Simulation summary

Na3SbAs2Br2 in Fmm2; PBEsol; mean atomic volume 25.7 Å³/atom
CuAu-ordered GaP0.5As0.5; LDA; theoretical direct band gap 1.113 eV; vs experiment: GaP0.5As0.5 (alloy, F-43m): smallest direct gap = 2.04 eV (polycrystal, 1e+17 carriers per cm³, 300 K, electroreflectance)
Mo4S3Se3Te2 in #156; rev-vdW-DF2; formation energy -0.66 eV atom⁻¹
elpasolite Cs2AgBiBr6; optB88-vdW; isotropic Poisson ratio (VRH) 0.328; longitudinal sound speed in the polycrystalline material 2.827 km/s; aggregate shear-wave velocity VS 1.429 km/s; elastic Debye temperature θD 143.1 K
sodium bismuth oxide (NaBiO2) in #166; MACE-MPA-0 (machine-learned potential); elastic tensor component C44 22.31 GPa; isotropic Poisson ratio (VRH) 0.282; longitudinal sound speed in the polycrystalline material 3.826 km/s; aggregate shear-wave velocity VS 2.107 km/s; elastic Debye temperature θD 279.1 K
W2B in Pbcn; AM05; formation energy -0.10 eV atom⁻¹; vs experiment: W2B (tetragonal C16 CuAl2-type, I4/mcm): formation enthalpy = -65.3 kJ/mol (298 K)
CoAg2Al in P3m1, -0.75% uniaxial strain along [11-20]; PBEsol; theoretical band gap 0.00 eV
Fe2P-type BaI2; PBE; mean atomic volume 43.5 Å³/atom; vs experiment: BaI2 (Pnma): volume = 42.18 Å³/atom (diffraction)
NbBr5 in I4/m; PBE+rVV10L; me* 0.96 m₀
KBe2BO3F2 in R32, +1.6% uniaxial strain along [11-20], other dimensions held; PET-OMat-S (machine-learned potential); strain energy Es 1.980 meV/atom; uniaxial stress σ (positive in tension) 3.189 GPa
ordered Zr0.25Ti0.75O2 in #10, -3% biaxial (010) strain at constant perpendicular cell length; PBEsol; softest optical mode frequency at q = 0 (negative if unstable) 49.99 cm-1; ε∞ (isotropic average) 7.144; mean long-wavelength refractive index 2.673
GaAlNAs in #156, ε_biax = -2% in the (0001) plane; SevenNet-l3i5 (machine-learned potential); mean atomic volume 16.5 Å³/atom
ZrCu in P4/nmm; PET-OMat-S (machine-learned potential); mean atomic volume 17.5 Å³/atom
K4PI in #166; r²SCAN; mean atomic volume 44.3 Å³/atom
hafnium vanadium nitride (HfV5N6) in #187, fixed HfNb5N6 cell; PBEsol; nearest-neighbor distance averaged over all atoms 2.184 Å; avg. NN distance at the V site (6 neighbors) 2.181 Å
zinc-blende SiC, +1% [110] uniaxial strain; HSE06@PBE; theoretical band gap 2.18 eV; vs experiment: unstrained SiC (β (cubic, 3C), F-43m): band gap = 2.3 eV